First-principles data

GaS, sheet by r2SCAN -> valence band maximum below the vacuum level 6.5 eV
Pt2PBr in R3m, #160, sheet, 2-layer-thick film by PBE (remark: doubtful) -> valence band maximum below the vacuum level 5.3 eV
cubic double perovskite Ba2YTaO6, (110) surface plane, thickness t = 6.0 Å by PBE -> valence band maximum below the vacuum level 4.9 eV
Sb2S3 in R-3m, #166, sheet, 3-layer-thick film by HSEsol -> valence band maximum below the vacuum level 5.8 eV
ordered MoS1.5Se0.5 in P21/m, #11, sheet, 1 monolayer by rev-vdW-DF2 (remark: doubtful) -> valence band maximum below the vacuum level 6.2 eV
Si2N2O in Cmc21, #36, (010) surface plane, thickness t = 8.2 Å by PBE -> valence band maximum below the vacuum level 6.3 eV
BiSbTe3, sheet by HSE06@PBE -> valence band maximum below the vacuum level 5.4 eV
KAlMo2O8 in P-3m1, #164, (10-10) surface plane, thickness t = 9.7 Å by r2SCAN -> valence band maximum below the vacuum level 6.5 eV
As2S3 in P-1, #2, sheet, 2-layer-thick film by PBE+D2 -> valence band maximum below the vacuum level 5.5 eV
NaCl-type SnSe, (110) surface plane, thickness t = 4.2 Å by PBEsol -> valence band maximum below the vacuum level 4.8 eV [experiment: SnSe (orthorhombic (GeS-type, Pnma)): ionisation energy = 4.92 eV ((100) face, XPS secondary cut-off)]
ordered Sc0.5Al0.5N in P3m1, #156, (11-20) surface plane, thickness t = 6.7 Å by PBE -> valence band maximum below the vacuum level 4.4 eV
SnGe3AsS2Cl in Pm, #6, sheet, 1 monolayer by LDA (remark: doubtful) -> valence band maximum below the vacuum level 4.5 eV
Cd3SSeTe in Imm2, #44, (100) surface plane, thickness t = 8.9 Å by r2SCAN -> valence band maximum below the vacuum level 5.7 eV
ZrSiO4 in I41/amd, (110) surface, 4.7 Å film by HSE06@PBE -> valence band maximum below the vacuum level 9.0 eV
Sn2SbBr in P-6m2, (11-20) surface, 4.3 Å film by HSE06 -> valence band maximum below the vacuum level 4.8 eV
MgZnO2 in I41/amd, (001) surface, 6.4 Å film by LDA -> valence band maximum below the vacuum level 4.8 eV
In2GaAl3P3As3 in Cm, #8, (010) surface plane, thickness t = 12.1 Å by PBEsol+D3(BJ) -> valence band maximum below the vacuum level 5.3 eV
Cd2SeTe in P3m1, (11-20) surface, 4.5 Å film by r2SCAN -> valence band maximum below the vacuum level 6.0 eV
Cs2YAgF6 in Fm-3m, #225, (110) surface plane, thickness t = 6.6 Å by r²SCAN+D3(BJ) -> valence band maximum below the vacuum level 6.4 eV
4H-Ge in P63/mmc, (0001) surface, 13.1 Å film, hydrogen-capped by r²SCAN+D3(BJ) -> valence band maximum below the vacuum level 4.5 eV
zinc-blende ZnS in F-43m, #216, (110) surface plane, thickness t = 9.5 Å by HSE06+D3(BJ) -> valence band maximum below the vacuum level 6.7 eV [experiment: ionisation energy = 7.5 eV ((110) face, photoemission)]
ilmenite-type ZnGeO3 in R-3, (11-20) surface, 7.6 Å film by LDA -> valence band maximum below the vacuum level 7.5 eV
CaMoO4 in I41/a, (001) surface, 11.1 Å film by r2SCAN -> valence band maximum below the vacuum level 7.7 eV
Ga2AlP3 in P3m1, #156, (11-20) surface plane, thickness t = 7.8 Å by PBE -> valence band maximum below the vacuum level 5.5 eV